Calculated properties

1. LiGd2SiB3O10 [P21]: DFT-HSE06 calculated band gap E_g 6.83 eV
2. MgZn2BeO4 [I-42m]: DFT-r2SCAN calculated band gap E_g 2.76 eV
3. Ga23Sn6IrO48 [P1]: r²SCANh total magnetic moment per atom 0.00 μB/atom
4. NaPtGa2 [Pnma]: r²SCAN+rVV10 ΔH_f -0.51 eV per atom
5. TaOI3(101) [P21/m]: r²SCAN+rVV10 specific surface energy 0.12 J/m²
6. Cu2ThSe3 [Cmcm]: DFT-r2SCAN total magnetic moment per atom 0.00 μB/atom
7. Ba4Cu2MgScO5TeSeF [P4/nmm]: HSE06+D3 average volume per atom 17.5 Å³ per atom
8. TlGeAsO6 [P2/m]: r²SCAN+rVV10 ΔH_f -1.44 eV per atom
9. ZrAl2Si [I4/mmm]: DFT-r2SCAN average volume per atom 16.7 Å³ per atom
10. MgRh3B [Pm-3m], (100) surface: r²SCAN+rVV10 specific surface energy 2.25 J/m²
11. Tm2ZrS5 [Pnma]: r²SCAN+rVV10 ΔH_f -2.19 eV per atom
12. InAs [Pbam]: DFT-r2SCAN calculated band gap E_g 0.17 eV [lab value: InAs (cubic, F-43m): band gap = 0.36 eV (300 K)]
13. Ti5Hg2Al4 [I4/mmm]: DFT-r2SCAN (remark: the magnetic order is undecided) total magnetic moment per atom 0.00 μB/atom
14. Zr3C(10-14) [R-3m]: DFT-r2SCAN specific surface energy 1.70 J/m²
15. BaSi [Cmcm]: DFT-r2SCAN average volume per atom 31.6 Å³ per atom [lab value: volume = 30.97 Å³/atom (diffraction)]
16. Mg5Ta4O15 [P1]: DFT-r2SCAN average volume per atom 11.0 Å³ per atom
17. CsNb16V9Cr12Si6Bi2 [P-6m2]: DFT-r2SCAN ΔH_f -0.20 eV per atom
18. YInO3 [Pnma]: DFT-r2SCAN theoretical density 6.46 g/cm3, formation energy with respect to competing phases 44 meV per atom, E_coh per atom 5.81 eV per atom
19. TaW2Mo(111) [Pmma]: DFT-r2SCAN vacuum work function 4.48 eV
20. Bi2Si2O7 [Aea2]: DFT-r2SCAN elastic shear modulus 49 GPa, elastic modulus (E) 122 GPa
21. SrSnN2 [R-3m]: r²SCAN+rVV10 ΔH_f -0.51 eV per atom
22. BaThO3 [Pnma]: r²SCAN+rVV10 elastic shear modulus 52 GPa, elastic modulus (E) 137 GPa
23. YScMg7Sn [P4/mmm]: DFT-r2SCAN average volume per atom 23.8 Å³ per atom
24. Ga8Al7Ge2SiAs14 [Fmm2], (100) surface: RPBE RPBE molecular adsorption energy of NH3 -1.08 eV